According to SevenNet-0 (machine-learned potential), HfW3Mo2N6 [C2/m] (remark: without LO-TO splitting) has a maximum zone-center phonon frequency (no LO-TO splitting) of 774 cm⁻¹.
At the MACE-MPA-0 (machine-learned potential) level, SrMn2SbBi [P3m1] (remark: without LO-TO splitting) shows a maximum zone-center phonon frequency (no LO-TO splitting) of 152 cm⁻¹.
At the SevenNet-0 (machine-learned potential) level, ZrSi5N8 [Pm] (remark: without LO-TO splitting) shows a maximum zone-center phonon frequency (no LO-TO splitting) of 1064 cm⁻¹.
According to PBE+D3, antifluorite lithium telluride (remark: without LO-TO splitting) has a maximum zone-center phonon frequency (no LO-TO splitting) of 327 cm⁻¹.
At the PET-MAD-S 1.6 (machine-learned potential) level, La2O3 [P-3m1] (+1.2% biaxial strain in the (10-10) plane) (remark: without LO-TO splitting) shows a maximum zone-center phonon frequency (no LO-TO splitting) of 438 cm⁻¹. As measured, unstrained La2O3 (P-3m1) has a highest zone-centre phonon of 408 cm⁻¹ (single crystal, Raman spectroscopy).
According to PBE+D3, SiGe [R-3m] (remark: without LO-TO splitting) has a maximum zone-center phonon frequency (no LO-TO splitting) of 466 cm⁻¹. Experimentally, Si0.5Ge0.5 (diamond-type random alloy, Fd-3m) has a highest zone-centre phonon of 490 cm⁻¹ (film, 300 K, Raman scattering).
According to r2SCAN, La2AsF2Cl [P4mm] (remark: without LO-TO splitting) has a maximum zone-center phonon frequency (no LO-TO splitting) of 303 cm⁻¹.
According to r2SCAN+D3(BJ)-ATM, KLiAu2S2 [Amm2] ((001) in-plane biaxial strain of +1.6%) (remark: without LO-TO splitting) has a maximum zone-center phonon frequency (no LO-TO splitting) of 336 cm⁻¹.
According to bond-order (force field), Cd2ZnTe3 [Imm2] (-3% (010) biaxial strain, out-of-plane dimension fixed) (remark: without LO-TO splitting) has a maximum zone-center phonon frequency (no LO-TO splitting) of 251 cm⁻¹.
At the PBE level, pyrite titanium dioxide (remark: without LO-TO splitting) shows a maximum zone-center phonon frequency (no LO-TO splitting) of 651 cm⁻¹. In experiments on TiO2 (rutile, P42/mnm), the highest zone-centre phonon is 826 cm⁻¹ (single crystal, B2g mode).
At the PBEsol level, κ-Co3AlC [Pm-3m] (remark: without LO-TO splitting) shows a maximum zone-center phonon frequency (no LO-TO splitting) of 687 cm⁻¹.
According to PBEsol, 4H-silicon carbide ((0001) in-plane biaxial strain of +4.5%) (remark: without LO-TO splitting) has a maximum zone-center phonon frequency (no LO-TO splitting) of 869 cm⁻¹. Experiment gives unstrained SiC (3-layer polytype, F-43m) a highest zone-centre phonon of 795 cm⁻¹ (Raman).
At the MACE-MPA-0 (machine-learned potential) level, Zr3Ta2Si3 [P6_3/mcm] (remark: without LO-TO splitting) shows a maximum zone-center phonon frequency (no LO-TO splitting) of 353 cm⁻¹.
At the PBE level, La3PbN [Pm-3m] (at 1 GPa) (remark: without LO-TO splitting) shows a maximum zone-center phonon frequency (no LO-TO splitting) of 306 cm⁻¹.
At the PET-MAD-S 1.6 (machine-learned potential) level, WGe2 (tungsten digermanide) [I4/mmm] (pressurized to 4.5 GPa) (remark: without LO-TO splitting) shows a maximum zone-center phonon frequency (no LO-TO splitting) of 275 cm⁻¹.
At the MACE-MPA-0+D3(BJ) (machine-learned potential) level, Lu2GaBiO6 [P-6m2] (remark: without LO-TO splitting) shows a maximum zone-center phonon frequency (no LO-TO splitting) of 719 cm⁻¹.
According to PET-MAD-S 1.6+D3(BJ) (machine-learned potential), Y2ScInN4 [R3m] (remark: without LO-TO splitting) has a maximum zone-center phonon frequency (no LO-TO splitting) of 621 cm⁻¹.
At the PET-OMat-S (machine-learned potential) level, HfZr2Zn [Fm-3m] (remark: without LO-TO splitting) shows a maximum zone-center phonon frequency (no LO-TO splitting) of 160 cm⁻¹.
At the PBE level, Ca2InTaO6 [P4/mmm] (remark: without LO-TO splitting) shows a maximum zone-center phonon frequency (no LO-TO splitting) of 795 cm⁻¹.
According to PBEsol, GeSi5 [P-3m1] (remark: without LO-TO splitting) has a maximum zone-center phonon frequency (no LO-TO splitting) of 495 cm⁻¹.
According to r2SCAN+D3(BJ), CdI2-type platinum diselenide (cell parameters taken from PtS2) (remark: without LO-TO splitting) has a maximum zone-center phonon frequency (no LO-TO splitting) of 239 cm⁻¹.
According to PBE, beta-germanium nitride (initialized in the P63/m phase) (remark: without LO-TO splitting) has a maximum zone-center phonon frequency (no LO-TO splitting) of 868 cm⁻¹. As measured, Ge3N4 (Fd-3m) has a highest zone-centre phonon of 856 cm⁻¹ (powder, Raman spectroscopy).
According to PBE, L12 NbRu3 ((001) in-plane biaxial strain of -2.4%) (remark: without LO-TO splitting) has a maximum zone-center phonon frequency (no LO-TO splitting) of 216 cm⁻¹.
According to PET-OMat-S (machine-learned potential), Y2InN3 [I4/mmm] (remark: without LO-TO splitting) has a maximum zone-center phonon frequency (no LO-TO splitting) of 536 cm⁻¹.